Q: What does r²SCAN+D3(BJ) give for HfZrS3Se (space group Pm) (+2% uniaxial strain along [001], other dimensions held) (remark: without LO-TO splitting)?
A: The highest phonon wavenumber at q = 0 (without LO–TO splitting) is 315 cm^-1.

Q: What does r²SCAN+rVV10 give for Ni4AuCuSn2 (space group Amm2)?
A: The average volume per atom is 13.6 Å3/atom.

Task: estimate the PBEsol on HSE06 bands + spin-orbit coupling result for B1 ZnO (biaxially strained by -0.75% in the (110) plane).
Answer: directionally averaged electron mobility at 300 K 422.7 cm²/(V s), directionally averaged electron mobility in the plane of the applied strain at T = 300 K 424.3 cm²/(V s) and mobility of electrons along the normal to the strained plane at T = 300 K 419.5 cm²/(V s)
Measurements on unstrained ZnO (adamantine, P63mc) find an electron mobility of 200 cm²/(V s) (300 K, Hall mobility).

Q: What does PET-MAD-S 1.6+D3(BJ) (machine-learned potential) give for MgS (space group P4_2/mnm) (biaxially strained by -1% in the (110) plane)?
A: The average volume per atom is 23.1 Å3/atom.
In experiments on unstrained MgS (Fm-3m), the volume is 17.61 Å³/atom (diffraction).

Task: estimate the PET-OMAD-S (machine-learned potential) result for ordered AlSb0.4As0.6 (space group Cm).
Answer: bulk modulus 59 GPa

Task: estimate the r²SCAN+SOC result for RuPtO4 (space group Cmmm) (biaxially strained by +2.4% in the (001) plane).
Answer: theoretical band-gap energy 0.00 eV

Task: estimate the vdW-DF2 result for SrCuGe3 (space group I4mm).
Answer: average volume per atom 23.1 Å3/atom

Q: What does DFT-HSE06 give for Al6P5As (space group C222) (at 2 gigapascals)?
A: The theoretical band-gap energy is 2.12 eV.

Task: estimate the M05 result for WMo3S6Te2 (space group P3m1) (biaxially strained by +1.2% in the (0001) plane).
Answer: theoretical band-gap energy 1.43 eV

Q: What does DFT-HSE06 give for ZnIn6SnN8 (space group P-42m)?
A: The theoretical direct band gap is 0.472 eV.

Q: What does DFT-PBEsol give for Ba2LaRuO6 (space group R-3) (+2% axial strain along [0001] at fixed cross-section) (remark: not the ground state)?
A: The maximum site-projected spin moment is 1.676 μ_B, the strain energy is 3.128 meV per atom and the uniaxial stress (tension positive) is 3.169 GPa.
In experiments on unstrained Ba2LaRuO6 (P-1), the ordered moment is 1.96 μB (powder, for Ru, neutron diffraction).

Q: What does TASK give for PbSi2 (space group P2/m) (lattice fixed to that of SnSi2)?
A: The N(E) within ~0.4 eV of EF is 0.101 states/eV per atom.

Q: What does PET-OMAD-S (machine-learned potential) give for Mg2ZrN2 (space group P-3m1) (remark: without LO-TO splitting)?
A: The highest phonon wavenumber at q = 0 (without LO–TO splitting) is 454 cm^-1.

Q: What does rigid-ion Morse (force field) give for Ba3Ti2O7 (space group I4/mmm)?
A: The average volume per atom is 14.3 Å3/atom.

Q: What does DFT-r2SCAN give for In4Al2AsSb5 (space group P3m1) (biaxially strained by +2% in the (0001) plane)?
A: The average volume per atom is 33.0 Å3/atom.

Q: What does DFT-r2SCAN give for PdAuSn4 (space group P4/mmm)?
A: The ρλ along the c-axis is 11.30 10⁻¹⁶ Ω m².

Q: What does vdW-DF3-opt2 give for Ga4NP3 (space group P3m1)?
A: The ΔEf is -0.26 eV/atom.

Task: estimate the PET-OMat-S (machine-learned potential) result for CdHgZn2Se4 (space group P3m1) (at 2 GPa).
Answer: average volume per atom 25.9 Å3/atom

Task: estimate the rev-vdW-DF2 result for SrAlGaSe4 (space group Ama2) (remark: doubtful).
Answer: reciprocal of the direction-averaged inverse hole effective mass 0.694 m_0

Task: estimate the DFT-r2SCAN result for Ti2Rh (space group I4/mmm) ([001] axis strained uniaxially by -1%).
Answer: lowest optical phonon frequency at Γ (imaginary shown as negative) 175.2 cm^-1

Q: What does PET-OMAD-S (machine-learned potential) give for CuGaTeSe (space group Cc)?
A: The bulk modulus is 59 GPa.

Task: estimate the DFT-HSE06 result for CsNa2YCl6 (space group R3).
Answer: theoretical band-gap energy 6.62 eV

Q: What does DFT-HSE06 give for BaPbS2 (space group R-3m)?
A: The theoretical band-gap energy is 2.55 eV.

Q: What does DFT-PBEsol give for La3GaO6 (space group Cmc21) (at 12 GPa)?
A: The theoretical direct band gap is 4.058 eV.

Task: estimate the HISS result for LaRuRh (space group Imma).
Answer: theoretical band-gap energy 0.00 eV

Task: estimate the r²SCAN+SOC result for Cu5Ge (space group P2/m).
Answer: N(E) within ~0.4 eV of EF 0.298 states/eV per atom

Task: estimate the r²SCAN+D3(BJ)-ATM result for NbSi3C4 (space group Cm).
Answer: average volume per atom 11.3 Å3/atom

Q: What does DFT (LDA) give for Cr2Pt3 (space group I4/mmm)?
A: The N(E) within ~0.2 eV of EF is 1.011 states/eV per atom and the maximum site-projected spin moment is 0.000 μ_B.

Task: estimate the BLYP result for BaIrPdO6 (space group P312).
Answer: total magnetic moment per atom 0.33 Bohr magnetons per atom

Q: What does PBEsol+DMFT give for FeS (space group P4/nmm)?
A: The largest lasting magnetic moment of any d shell in the paramagnetic regime is 0.265 μ_B, the highest instantaneous on-site magnetic moment of the d electrons is 1.805 μ_B and the quasiparticle mass enhancement factor m*/mb is 1.447.

Task: estimate the MACE-MPA-0 (machine-learned potential) result for La2HfZrGe2 (space group C2/m).
Answer: highest Γ-point phonon frequency of the simulation cell 142.0 cm^-1 and formation energy referenced to the I4/mmm phases of LaZrGe and LaHfGe -2.143 meV per atom

Q: What does revM06 give for ZrHgSe2 (space group R-3m)?
A: The theoretical band-gap energy is 2.09 eV.